DFT results

PBEsol gives TiW5Sb2 [No. 115] a heat of formation of 0.2 eV atom⁻¹.
SevenNet-l3i5 (machine-learned potential) gives CrRu2In [R-3m] (remark: not the ground state) a bulk modulus B of 197 GPa.
HSE06 gives V6Mo [No. 148] (+1.5% (0001) biaxial strain) a density of electronic states g(E) within roughly 0.2 eV on either side of the Fermi level of 1.032 states/eV per atom, a strain energy Es of 1.309 meV atom⁻¹ and a direction-averaged in-plane stress σip (positive for tension) of -1.158 GPa.
DSH gives LaY3O6 [No. 146] a calculated Eg (direct) of 7.238 eV.
HSE06 gives KCoSe2 [No. 166] a unit-cell parameter a of 3.663 Å, a unit-cell edge length c of 21.90 Å, a density of 5.011 g/cm3, an average nearest-neighbour interatomic distance of 2.634 Å and a K–neighbour distance averaged over the 6 closest atoms of 3.233 Å.
PET-OMat-S (machine-learned potential) predicts that BaHfAu2Ga2 [No. 187] has an elastic constant C44 of 19.47 GPa, a polycrystalline Poisson's ratio ν (Hill average) of 0.308, an aggregate compressional wave velocity VP of 3.363 km s⁻¹, a transverse acoustic velocity vT in polycrystalline form of 1.770 km s⁻¹ and a θD^el of 206.3 K.
rMS-RPBEl gives HfGeO4 [No. 65] ((001) biaxial strain, ε∥ = +3%, ε⊥ = 0) a strain energy Es of 21.16 meV atom⁻¹ and a direction-averaged in-plane stress σip (positive for tension) of 10.56 GPa.
PBEsol gives Ag2SOH2 [No. 31] a heat of formation of -0.3 eV atom⁻¹.
PBEsol predicts that Sr2Au3Pb [R-3m] has a heat of formation of -0.5 eV atom⁻¹.
In the lab, ScVO4 (I41/a) shows a highest zone-centre phonon of 826.1 cm⁻¹ (powder, Raman). r2SCAN gives scheelite ScVO4 (remark: without LO-TO splitting) a highest optical phonon frequency at Γ of 839 cm-1.
SCAN+rVV10 gives LaSc3S4 [No. 221] (-0.75% (001) biaxial strain) a calculated electronic band gap of 0.0 eV.
HSE06 gives FeInAl2 [No. 139] a density of electronic states g(E) within roughly 0.2 eV on either side of the Fermi level of 0.178 states/eV per atom, a spin polarization near the Fermi level of 62.88 % and a largest local spin magnetic moment μ_spin of 3.180 Bohr magnetons.
HSE06 gives Hf2N2Se [No. 71] a calculated electronic band gap of 2.9 eV.
TM gives CaCu2SiAs [No. 107] a density of electronic states g(E) within roughly 0.2 eV on either side of the Fermi level of 0.208 states/eV per atom.
HSE06 gives ordered AlAs0.2Sb0.8 [No. 160] (+0.75% shear deformation between [0001] and [11-20]) a calculated Eg (direct) of 1.113 eV, a strain energy Es of 0.151 meV atom⁻¹ and a σ_shear of 0.229 GPa.
PBEsol predicts that LaLiAuAg [No. 160] (constrained to the LaPdAuAg lattice) (remark: doubtful: two programs disagree under PBEsol) has a ρλ product along [001] of 22.86 10⁻¹⁶ Ω m².
HSE06 predicts that ordered Mo0.25W0.75O3 [No. 6] (+0.8% (001) biaxial strain) has a unit-cell parameter a of 3.954 Å, a unit-cell parameter b of 7.449 Å, a unit-cell edge length c of 7.627 Å, a density of 6.206 g/cm3, an average nearest-neighbour interatomic distance of 1.779 Å and an out-of-plane strain normal to (001) of -0.699 %.
r2SCAN predicts that L12 Fe3Ga [Pm-3m] (-1% biaxial strain in the (001) plane) has a lowest Γ-point phonon frequency excluding acoustic modes (imaginary reported as negative) of 198.8 cm-1.
PET-MAD-S 1.6 (machine-learned potential) gives AgCu2Al2 [No. 156] a modulus of rigidity (Hill average) of 54.06 GPa, a Young's modulus E in the Hill approximation of 138.9 GPa, an elastic constant C11 of 181.1 GPa, an elastic constant C12 of 84.19 GPa, an elastic constant C13 of 51.73 GPa and an elastic constant C33 of 228.5 GPa.
r2SCAN gives Ag2HgSnS2Se2 [Fmm2] (-1.2% biaxial strain in the (001) plane) a strain energy Es of 1.011 meV atom⁻¹ and a direction-averaged in-plane stress σip (positive for tension) of -0.518 GPa.
AM05 predicts that CsK2AsO4 [No. 121] has an average electron effective mass of 0.44 m₀.
PBEsol gives MgGa3 [No. 221] (remark: without LO-TO splitting) a highest optical phonon frequency at Γ of 230 cm-1.
PBEsol predicts that Rb2Pb2S3 [No. 12] has an average electronic part of the relative permittivity of 6.402 and an orientationally averaged refractive index in the long-wavelength limit of 2.530.
PBEsol predicts that V4WRu [Cmmm] (-2% biaxial strain in the (001) plane) has a volume per atom of 13 Å³/atom.